- Ge$_{4}$Ni$_{2}$TiZr [P4mm, tetragonal], under an applied pressure of 10 GPa: PBEsol average volume per atom 14.1 Å³ per atom
- HfGe3S2Se6 [Pm]: HSE06+D3(BJ) average volume per atom 21.7 Å³ per atom
- BIr$_{3}$Na [P6/mmm, hexagonal]: LDA average volume per atom 13.8 Å³ per atom
- cubic Ca$_{2}$Sn [Fm$\bar{3}$m, cubic]: mBEEF average volume per atom 36.6 Å³ per atom
- Al$_{3}$As$_{4}$Ga$_{2}$InSb$_{2}$ [Cm, monoclinic]: PET-OMat-S (machine-learned potential) average volume per atom 26.7 Å³ per atom
- B$_{2}$PSb [R3m, rhombohedral], under an applied pressure of 12 GPa: PET-OMAD-S (machine-learned potential) average volume per atom 13.4 Å³ per atom
- CSbTi$_{2}$ [R$\bar{3}$m, rhombohedral]: PBEsol average volume per atom 14.8 Å³ per atom
- FLiO$_{4}$SZn [C2/c, monoclinic]: SevenNet-l3i5 (machine-learned potential) average volume per atom 11.7 Å³ per atom
- CaHfN$_{2}$ [I4$_{1}$/amd, tetragonal]: HSE06 average volume per atom 12.8 Å³ per atom
- Mg4ZnO5 [Immm], -3% biaxial strain in the (010) plane: PET-OMat-S (machine-learned potential) average volume per atom 9.4 Å³ per atom
- BiCaSe$_{3}$ [C2/m, monoclinic]: PBEsol average volume per atom 30.2 Å³ per atom
- Cs2Na2Mg4As3P [I4mm], at 8 GPa: PET-MAD-S 1.6+D3(BJ) (machine-learned potential) average volume per atom 22.5 Å³ per atom
- ordered Ge$_{0.5}$Si$_{5.5}$C [R3m, rhombohedral], uniaxial strain ∥ [0001]: -2.4%: r2SCAN+rVV10 average volume per atom 17.1 Å³ per atom
- ordered CdS$_{0.25}$Se$_{0.75}$ [Pmn2$_{1}$, orthorhombic]: r²SCAN average volume per atom 28.0 Å³ per atom
- I$_{2}$NaO$_{6}$Rb [Pm, monoclinic]: HSE06 average volume per atom 18.8 Å³ per atom
- HfTiV2Ge2 [I4mm]: r²SCAN average volume per atom 15.8 Å³ per atom
- LiRbSe [P$\bar{6}$m2, hexagonal]: PET-OMat-S+D3(BJ) (machine-learned potential) average volume per atom 27.1 Å³ per atom
- In$_{2}$Sr [Imma, orthorhombic]: r2SCAN+D3(BJ) average volume per atom 29.3 Å³ per atom
- AgVZn$_{2}$ [P4/mmm, tetragonal]: HISS+SOC average volume per atom 14.8 Å³ per atom
- ordered SnS$_{0.4}$Se$_{0.6}$ [I4/mmm, tetragonal]: HSE06 average volume per atom 26.3 Å³ per atom
- ClF$_{2}$IK$_{2}$ [I4mm, tetragonal]: r2SCAN0 average volume per atom 25.1 Å³ per atom
- hcp Ir [P6$_{3}$/mmc, hexagonal]: vdW-DF-cx average volume per atom 14.3 Å³ per atom; vs experiment: Ir (Fm-3m): volume = 14.15 Å³/atom (diffraction)
- AlCuLa [P$\bar{6}$2m, hexagonal]: SevenNet-0 (machine-learned potential) average volume per atom 21.5 Å³ per atom
- La$_{3}$OSc [Pm$\bar{3}$m, cubic]: HSE06 average volume per atom 27.0 Å³ per atom
- Al$_{2}$Cd$_{2}$Ga [P2/m, monoclinic]: mBEEF average volume per atom 19.5 Å³ per atom
- B2 MnPd [Pm-3m], -2.4% biaxial strain in the (001) plane: PBEsol (remark: not the ground state) average volume per atom 14.5 Å³ per atom; vs experiment: unstrained MnPd (Pm-3m): volume = 15.63 Å³/atom (diffraction)
- stannite Cu$_{2}$S$_{4}$SnZn: PBEsol average volume per atom 19.4 Å³ per atom; vs experiment: Cu2S4SnZn (I-4): volume = 20.02 Å³/atom (293 K, diffraction)
- Pt$_{2}$Si [Immm, orthorhombic]: PBEsol average volume per atom 14.2 Å³ per atom; vs experiment: Pt2Si (I4/mmm): volume = 15.49 Å³/atom (diffraction)
- GaHf$_{2}$N [Cm, monoclinic]: r²SCAN average volume per atom 15.4 Å³ per atom
- Zn2Si2PAs3 [C2]: PBEsol average volume per atom 20.6 Å³ per atom
- As$_{2}$AuIn$_{3}$Te$_{2}$ [P$\bar{4}$m2, tetragonal]: r²SCAN average volume per atom 30.9 Å³ per atom
- Pd$_{6}$ScZr [P4/mmm, tetragonal]: r2SCAN+SOC average volume per atom 15.8 Å³ per atom